Calculated properties

Crystal, Space group, System, Theory, Remark, Bulk elastic modulus [GPa], measured
hexagonal AlC₂GeTi₄, P6̄m2, -, DFT (r2SCAN), -, 155, -
tetragonal AgAl₂LiSe₄, I4̄2m, -, PET-MAD-S 1.6 (machine-learned potential), -, 48, -
HfRh4Ag2Si, P4/mmm, -, DFT (r2SCAN), -, 203, -
NiCr2TiO6, R3, -, DFT (r2SCAN), -, 223, -
monoclinic Al₂Cu₃Ni₂Pt₃, Pm, -, MACE-MPA-0 (machine-learned potential), -, 163, -
Li3PSe4, I-42m, -, PET-OMAD-S (machine-learned potential), -, 29, -
tetragonal Hf₄Ir₃Mo, I4/mmm, -, DFT-PBEsol, -, 217, -
cubic Ag₂AlY, Fm3̄m, -, DFT (r2SCAN), -, 92, -
MnNiSe2O8, P-3m1, -, DFT-PBEsol, not the ground state, 96, -
monoclinic H₂HfS₂, C2/m, -, r²SCAN+D3(BJ), -, 20, -
trigonal Br₂H₄Pb₃, P3̄m1, -, DFT (r2SCAN), -, 18, -
orthorhombic AlCoFeGaNi₂Zr₂, Pmm2, -, SevenNet-0 (machine-learned potential), -, 153, -
tetragonal Cu₂NbTi₃, P4/mmm, -, PET-MAD-S 1.6 (machine-learned potential), -, 124, -
hexagonal FeGe, -, -, hybrid DFT (HSE06), -, 89, "bulk modulus = 135 GPa (hexagonal kagome parent cell, single crystal, high-pressure single-crystal XRD)"
monoclinic Se₂TeZn, C2/m, -, rev-vdW-DF2, -, 46, -
triclinic CaK₂Se₄Ti, P1, -, PET-OMat-S (machine-learned potential), -, 29, -
Y2ZrN3, P-3m1, -, MACE-MPA-0 (machine-learned potential), -, 186, -
monoclinic H₈O₁₂P₂Zn₃, P2₁/c, -, DFT-PBEsol, -, 73, -
hexagonal P₂SiZr₆, P6̄2m, -, PET-OMAD-S (machine-learned potential), -, 128, -
rhombohedral Br₂KTl, R3̄m, using the KTlI₂ cell parameters, DFT (LDA), -, 9, -
orthorhombic Co₆NbTi₅, Immm, -, DFT (r2SCAN), -, 197, -
orthorhombic Cu₅NbRuW, Pmm2, -, MACE-MPA-0 (machine-learned potential), -, 165, -
orthorhombic CuY, Cmcm, using the YAu cell parameters, hybrid DFT (HSE06), -, 43, "unstrained CuY (Pm-3m): bulk modulus = 70.5 GPa (single crystal, from single-crystal elastic constants)"
hexagonal Lu₃Si₂Zn₄, P6̄2m, -, DFT-PBEsol, -, 98, -